DFT results

We ran a search for surface states (r2SCAN+rVV10) on AgIn2SbTe2 (I-4m2) (remark: a narrow gap among heavy atoms, without spin-orbit coupling) and found that its calculated extent of unoccupied surface states into the band gap is 0.00 eV, its calculated extent of occupied surface states into the band gap is 0.00 eV and its calculated total extent of surface states into the band gap is 0.00 eV.
We ran DFT-HSE06 on LiNiSnO4 (#74) (remark: the magnetic order is undecided) and found that its site magnetic moment (max.) is 0.89 μ_B, its spontaneous magnetization is 0.15 T and its energy of the lowest non-ferromagnetic order relative to the ferromagnetic state is 0.0 meV per magnetic atom.
We ran HSEsol on cubic GeTe and found that its E_form is -0.05 eV/atom. Measurements on GeTe (R3m) find a formation enthalpy of -49.5 kJ/mol, or -0.2565 eV/atom (powder, 298 K).
When the (103) surface of PrCu2Ge2 (I4/mmm) is calculated with DFT-r2SCAN, the surface energy γ is 1.04 J m⁻².
We ran DFT-PBEsol on the (100) surface of V5Si3 (I4/mcm) and found that its surface energy γ is 2.86 J m⁻².
When ScInS3 (#141) is calculated with r2SCAN+rVV10, the shear elastic modulus is 24 GPa and the elastic modulus (E) is 64 GPa.
When the (110) face of Zr3Cu3O (#227) is calculated with DFT-r2SCAN, the surface energy γ is 1.73 J m⁻².
We ran DFT-r2SCAN on orthorhombic MnCoGe and found that its crystallographic density D_x is 7.96 g cm⁻³, its E_hull (compound itself excluded from the hull) is 21 meV per atom, its atomisation energy per atom is 4.17 eV/atom and its density of states at the Fermi level is 0.16 per eV per atom.